First-principles data

| formula | space group | functional | magnetic moment [μB per atom] | observed |
|---|---|---|---|---|
| cubic Bi3Ru3O11 | Pn-3 | DFT-r2SCAN | 0.04 | - |
| rhombohedral ScMoN2 | R-3m | DFT-r2SCAN | 0.00 | - |
| Ni12PtGe3 | P4/mmm | DFT-r2SCAN | 0.25 | - |
| rhombohedral GdI2 (gadolinium diiodide) | R3m | r2SCAN+rVV10 | 2.67 | GdI2 (P63/mmc): saturation moment per atom = 2.443 μB (powder, magnetisation) |
| KAgFe2I8 | P-3 | r2SCAN+U+rVV10 | 0.00 | - |
| RaPa2S5 | I4/mcm | r2SCAN+rVV10 | 0.25 | - |
| TiTa2Te6 | C2/m | r2SCAN+rVV10 | 0.00 | - |
| V4ZnGa3 | Pmna | DFT-r2SCAN | 0.06 | - |
| orthorhombic Ca12Zn5In | Immm | DFT-r2SCAN | 0.01 | - |
| orthorhombic Ba4FeIr2O10 | Cmc2_1 | r2SCAN+U | 0.35 | - |
| SrYMg2Ni8 | R3m | DFT-r2SCAN | 0.17 | - |
| monoclinic Sr2CeMnO6 | P2_1/c | r2SCAN+U | 0.00 | - |
| KBeCrO3 | P21/m | r2SCAN+U | 0.00 | - |
| cubic K4MnNp3O12 | Im-3m | DFT-r2SCAN | 0.00 | - |
| KCuUSe3 | Cmcm | r2SCAN+rVV10 | 0.33 | - |
| NiPt5 | C2/m | DFT-r2SCAN | 0.46 | - |